DFT results

Calculations on Sc4NS3 (space group Cmmm, orthorhombic) (constrained to the Sc4BS3 lattice) with r²SCAN+rVV10 yield a calculated band gap Eg of 0.00 eV.
With HISS, we obtain for chalcopyrite cadmium tin diarsenide (space group I-42d, tetragonal) (uniaxial ε_[110] = +3%, ε⊥ = 0) a calculated band gap Eg of 0.48 eV. Experimentally, unstrained CdSnAs2 (I-42d) has a band gap of 0.22 eV (polycrystal, 98% dense, thermal activation of high-temperature resistivity).